compound & space group & system & theory & remark & result & expt. \\
\hline
trigonal intermetallic TiNi3Al2 & P-3m1 & - & r2SCAN+rVV10 & - & shear modulus 80 GPa; Young's modulus 210 GPa & - \\
ScVO3 & Ibca & - & r2SCAN+U & the magnetic order is undecided & net magnetic moment 0.40 μB per atom & - \\
orthorhombic Y2CrSbO7 & Imma & - & HSE06 & - & calculated band gap 3.59 eV & - \\
tetragonal lithium barium tungsten oxide (LiBa7W8O32) & I-4 & - & B3LYP & - & formation energy -2.76 eV per atom & - \\
orthorhombic lead magnesium oxide (Pb2MgO5) & Cmcm & In_Pb & the study of a defect (r2SCAN, against HSE06's band edges) & - & defect's formation energy in mid-gap, under the growth that favours it 1.40 eV & - \\
Zn2GeSiN4 & P21 & Co on Zn's site & the study of a defect in HSE06 (in r2SCAN's lattice) & - & defect's donor level by HSE06, below the conduction-band bottom 3.45 eV; defect's deepest level by HSE06, from the nearer band edge 0.75 eV & - \\
cubic intermetallic Nd3Ni6Ga2 & Im-3m & - & r2SCAN & - & formation energy -0.43 eV per atom & - \\
monoclinic indium titanium oxide (In2Ti2O7) & C2/m & - & r2SCAN+rVV10 & - & formation energy -2.66 eV per atom & - \\
tetragonal actinium tin telluride (Ac2SnTe) & I41/amd & - & r2SCAN & - & calculated band gap 0.00 eV & - \\
orthorhombic strontium copper magnesium fluoride (Sr8Cu7MgF32) & Immm & - & r2SCAN+U & the magnetic order is undecided & largest atomic moment 0.79 μB; magnetisation 0.02 T; lead of parallel spins over the best other order 0.0 meV per magnetic atom & - \\
monoclinic copper titanium telluride (Cu2TiTe3) & C2/m & - & r2SCAN+rVV10 & - & volume 23.1 Å³ per atom & volume 22.98 Å³/atom (diffraction) \\
monoclinic niobium boride (NbB3) & C2/c & - & r2SCAN & - & density 6.01 g/cm³; energy above competing phases 95 meV/atom; cohesive energy 6.74 eV/atom; states at Fermi level 0.22 per eV per atom & - \\